[PBEsol] Li2ZrN2 in P-3m1, +1% uniaxial strain along [11-20]: average strain perpendicular to the loading direction = -0.197 %
[revTPSS] AlAs4B3 in P-43m: atomic volume = 16.0 Å³ per atom
[PBEsol] galena (PbS) in Fm-3m: B0 = 60 GPa; vs measured: bulk modulus = 52.8 GPa
[PBEsol] AgMgSb in F-43m: atomic volume = 22.6 Å³ per atom; vs measured: AgMgSb (I-4c2): volume = 22.27 Å³/atom (diffraction)